Computed values

We ran r²SCAN on LiB6 (space group Cmmm, no. 65) and found that its volume is 7.4 Å3/atom.

When SnB3O6 (space group R3, no. 146) is calculated with r²SCAN, the crystallographic density Dx is 3.42 g/cm³, the E_hull (compound itself excluded from the hull) is 41 meV atom⁻¹ and the cohesive energy is 6.18 eV atom⁻¹.

When LiBC (space group P63/mmc, no. 194) is calculated with HSE06, the theoretical smallest direct gap is 1.95 eV.

We ran r²SCAN on K2AlF5 (space group P4/mmm, no. 123) and found that its volume is 16.1 Å3/atom. Experimentally, K2AlF5 (P4/mmm) has a volume of 16.45 Å³/atom (diffraction).